crystal & space group & case & functional & remark & calculated minimum direct energy gap [eV] & observed \\
\hline
cubic sodium selenoantimonate & - & - & PBE0@PBE & - & 2.524 & - \\
Hf2ZrSe6 & C2/m & - & vdW-DF-cx & doubtful: the gap is so narrow that the bands may be crossed or inverted & 0.427 & - \\
Al$_2$NP & P3m1, #156 & (11-20) surface plane, 8.7 Å film & GGA-PBE & - & 1.116 & - \\
CsCl-type cesium iodide & Pm-3m, #221 & (110) surface plane, 9.9 Å film & HSE06@PBE & - & 4.153 & CsI (B2 (CsCl type), Pm-3m): band gap = 6.4 eV (at zero pressure) \\
cubic gallium(III) nitride & - & (110) surface plane, 8.0 Å film & HSE06@PBE & - & 2.646 & bulk GaN (zincblende, F-43m): band gap = 3.3 eV (0 K) \\
aluminium niobate & Pbcn, #60 & - & HSE06@PBE & - & 4.823 & - \\
GaAlS$_3$ & C2/m, #12 & (001) surface plane, 6.8 Å film & HSE06@PBE & - & 3.333 & - \\
zinc telluride & F-43m, #216 & - & HSE06@PBE & - & 2.474 & band gap = 2.25 eV (cubic, 300 K) \\
lithium gallium sulfide & Pmn2$_1$, #31 & (100) surface plane, 5.7 Å film & HSE06@PBE & - & 3.360 & bulk LiGaS2 (orthorhombic Pna21): band gap = 4.15 eV (single crystal, optical absorption) \\
ordered Mg$_{0.5}$Cd$_{0.5}$O & P4/mmm, #123 & (110) surface plane, 6.9 Å film & GGA-PBE & - & 1.896 & - \\
WMoSe4 & Pmmn & sheet, 1 layer & WC & - & 1.517 & bulk WMoSe4 (alloy, P63/mmc): smallest direct gap = 1.6 eV (80 K, reflectance) \\
cadmium(II) oxide & F-43m, #216 & - & HSE06 & - & 0.989 & CdO (Fm-3m): smallest direct gap = 2.29 eV (polycrystal, optical, degenerate n-type, annealed at 1000 C, Burstein-shifted, photocurrent spectroscopy) \\
ordered Mg$_{0.5}$Zn$_{0.5}$O & I4$_1$/amd, #141 & (001) surface plane, 10.6 Å film & GGA-PBEsol & - & 2.808 & Mg0.5Zn0.5O (alloy, P63mc): band gap = 4.5 eV (film) \\
CdSn$_2$O$_3$ & C2/m, #12 & (100) surface plane, 13.7 Å film & PBE0@PBE & - & 2.693 & - \\
ordered Hg$_{0.5}$Zn$_{0.5}$Te & R3m, #160 & (11-20) surface plane, 6.7 Å film & HSEsol & - & 1.782 & - \\
3R-MoS2 & R3m & - & HSE06@PBE & - & 2.192 & - \\
SnSSe & I4$_1$md, #109 & - & HSE06 & - & 1.391 & - \\
Tl2CdSnTe4 & I-42m & (100) surface, 13.0 Å film & PBE0@PBE & - & 1.975 & - \\
MoSeTe & P-3m1, #164 & 2D slab, 1 layer & PBE0@PBE & - & 2.574 & - \\
ordered MoS$_{1.5}$Te$_{0.5}$ & Cm, #8 & 2D slab, 1 layer & HSE06@PBE & - & 2.022 & - \\
ordered Ga$_{0.5}$Al$_{0.5}$P$_{0.5}$As$_{0.5}$ & P3m1, #156 & - & HSE06@PBE & - & 1.984 & - \\
ordered Hf$_{0.5}$Zr$_{0.5}$O$_2$ & Cmmm, #65 & (100) surface plane, 10.4 Å film & rev-vdW-DF2 & - & 2.589 & - \\
zinc blende gallium(III) arsenide & - & (110) surface plane, 16.0 Å film & HSE06@PBE & - & 1.507 & bulk GaAs (zincblende, F-43m): band gap = 1.43 eV \\
WSSe & R3m & - & r²SCAN & - & 1.942 & WSSe (alloy, P63/mmc): optical gap = 1.77 eV (1 layer, micro-photoluminescence peak) \\
GeSSe & P3m1, #156 & 2D slab, 1 layer & LDA & doubtful: the gap is so narrow that the bands may be crossed or inverted & 0.635 & - \\
PbSnO$_2$ & Imma, #74 & 2D slab, 2 layers & PBE0@PBE & - & 2.811 & - \\
ordered Ga$_{0.5}$Al$_{0.5}$N & P3m1, #156 & (11-20) surface plane, 7.9 Å film & HSE06@PBE & - & 3.267 & - \\
Sc$_2$BiSbSe$_4$Te$_2$ & Cm, #8 & - & LDA & - & 0.452 & - \\
wurtzite AlP & P63mc & (11-20) surface, 3.9 Å film & PBE0@PBE & - & 3.880 & bulk AlP (zincblende, F-43m): smallest direct gap = 3.62 eV (300 K, excitonic gap, photoluminescence) \\
sodium carbide & I4$_1$/acd, #142 & (110) surface plane, 4.7 Å film & PBE0@PBE & - & 5.518 & - \\
RbInBr$_4$ & P2$_1$/c, #14 & (010) surface plane, 10.8 Å film & r²SCAN & - & 3.125 & - \\
Cs$_3$HBr$_2$ & P-6m2, #187 & (11-20) surface plane, 7.3 Å film & HSE06@PBE & - & 3.107 & - \\